PET-OMAD-S (machine-learned potential) gives AlAu$_{2}$BaGa (I$\bar{4}$m2) an elastic tensor component C$_{44}$ of 31.73 GPa, a ν (Hill average) of 0.363, a v$_{L}$ (polycrystal) of 3.185 km s⁻¹, a polycrystalline shear wave velocity of 1.477 km s⁻¹ and a Debye characteristic temperature from elastic data of 175.8 K. MACE-MPA-0 (machine-learned potential) gives rutile-type O$_{2}$Ru an elastic tensor component C$_{44}$ of 82.88 GPa and a ν (Hill average) of 0.358. PET-OMat-S+D3(BJ) (machine-learned potential) gives HgMg$_{2}$S$_{4}$Zn (I$\bar{4}$2m) an elastic tensor component C$_{44}$ of 28.40 GPa, a ν (Hill average) of 0.355, a v$_{L}$ (polycrystal) of 4.637 km s⁻¹, a polycrystalline shear wave velocity of 2.200 km s⁻¹ and a Debye characteristic temperature from elastic data of 261.7 K. MACE-MPA-0 (machine-learned potential) predicts that GeMnPt (P$\bar{6}$m2) has an elastic tensor component C$_{44}$ of 35.39 GPa, a ν (Hill average) of 0.371, a v$_{L}$ (polycrystal) of 3.996 km s⁻¹, a polycrystalline shear wave velocity of 1.808 km s⁻¹ and a Debye characteristic temperature from elastic data of 243.5 K. PET-OMat-S (machine-learned potential) gives Al$_{8}$MoNiTaTi (P3m1) an elastic tensor component C$_{44}$ of 59.85 GPa, a max. Γ phonon freq. (computed cell) of 546.5 cm-1, a mixing energy relative to Ta$_{2}$MoAl$_{8}$Ni and Ti$_{2}$MoAl$_{8}$Ni in the P3m1 structure of -5.698 meV atom⁻¹, a ν (Hill average) of 0.259, a v$_{L}$ (polycrystal) of 6.435 km s⁻¹ and a polycrystalline shear wave velocity of 3.669 km s⁻¹. Stillinger-Weber (force field) predicts that CdZn4S2Se3 (R3m) has an elastic tensor component C$_{44}$ of 32.43 GPa, a ν (Hill average) of 0.294, a v$_{L}$ (polycrystal) of 4.832 km s⁻¹, a polycrystalline shear wave velocity of 2.610 km s⁻¹ and a Debye characteristic temperature from elastic data of 306.6 K. SevenNet-l3i5+D3(BJ) (machine-learned potential) gives AsCl$_{6}$Na$_{2}$Rb (R$\bar{3}$) an elastic tensor component C$_{44}$ of 5.80 GPa, a max. Γ phonon freq. (computed cell) of 260.7 cm-1, a ν (Hill average) of 0.282, a v$_{L}$ (polycrystal) of 3.206 km s⁻¹, a polycrystalline shear wave velocity of 1.766 km s⁻¹ and a Debye characteristic temperature from elastic data of 188.4 K. DFT (PBEsol) gives chalcopyrite AgGaSe$_{2}$ (I$\bar{4}$2d) an elastic tensor component C$_{44}$ of 22.67 GPa, a ν (Hill average) of 0.366, a v$_{L}$ (polycrystal) of 3.889 km s⁻¹, a polycrystalline shear wave velocity of 1.786 km s⁻¹ and a Debye characteristic temperature from elastic data of 206.5 K. Experimentally, AgGaSe2 (I-42d) has a C44 of 21.2 GPa (inelastic neutron scattering) and a Debye temperature of 156 K (chalcopyrite). PET-OMat-S+D3(BJ) (machine-learned potential) gives Na2PtI6 (R-3) an elastic tensor component C$_{44}$ of 10.77 GPa and a ν (Hill average) of 0.290. PET-OMat-S (machine-learned potential) predicts that TiCo8 (I4/mmm) has an elastic tensor component C$_{44}$ of 116.0 GPa, a ν (Hill average) of 0.306, a v$_{L}$ (polycrystal) of 5.804 km s⁻¹, a polycrystalline shear wave velocity of 3.070 km s⁻¹ and a Debye characteristic temperature from elastic data of 455.6 K. PET-OMat-S (machine-learned potential) predicts that Ga$_{2}$SSi (I$\bar{4}$2d) has an elastic tensor component C$_{44}$ of 47.73 GPa, a ν (Hill average) of 0.239, a v$_{L}$ (polycrystal) of 5.441 km s⁻¹, a polycrystalline shear wave velocity of 3.185 km s⁻¹ and a Debye characteristic temperature from elastic data of 373.6 K. PET-OMAD-S (machine-learned potential) predicts that Bi$_{2}$KMg$_{2}$Rb (P4mm) has an elastic tensor component C$_{44}$ of 8.86 GPa, a ν (Hill average) of 0.250, a v$_{L}$ (polycrystal) of 2.674 km s⁻¹, a polycrystalline shear wave velocity of 1.544 km s⁻¹ and a Debye characteristic temperature from elastic data of 157.5 K. PET-MAD-S 1.6 (machine-learned potential) predicts that CaRuCuSi2 (I-4m2) has an elastic tensor component C$_{44}$ of 70.61 GPa, a ν (Hill average) of 0.285, a v$_{L}$ (polycrystal) of 5.817 km s⁻¹, a polycrystalline shear wave velocity of 3.188 km s⁻¹ and a Debye characteristic temperature from elastic data of 418.0 K. DFT (PBEsol) gives AsIn$_{5}$P$_{4}$ (R$\bar{3}$m) an elastic tensor component C$_{44}$ of 49.30 GPa, a ν (Hill average) of 0.297, a v$_{L}$ (polycrystal) of 4.636 km s⁻¹, a polycrystalline shear wave velocity of 2.491 km s⁻¹ and a Debye characteristic temperature from elastic data of 301.3 K. PET-OMat-S (machine-learned potential) predicts that Ga$_{2}$TiZr$_{2}$ (P4/mbm) has an elastic tensor component C$_{44}$ of 93.59 GPa, a max. Γ phonon freq. (computed cell) of 262.0 cm-1, a ν (Hill average) of 0.260, a v$_{L}$ (polycrystal) of 5.499 km s⁻¹, a polycrystalline shear wave velocity of 3.130 km s⁻¹ and a Debye characteristic temperature from elastic data of 387.4 K. DFT (PBEsol) predicts that Ca$_{2}$O$_{6}$PbZr (R3) has an elastic tensor component C$_{44}$ of 63.05 GPa, a ν (Hill average) of 0.303, a v$_{L}$ (polycrystal) of 6.130 km s⁻¹, a polycrystalline shear wave velocity of 3.258 km s⁻¹ and a Debye characteristic temperature from elastic data of 454.7 K.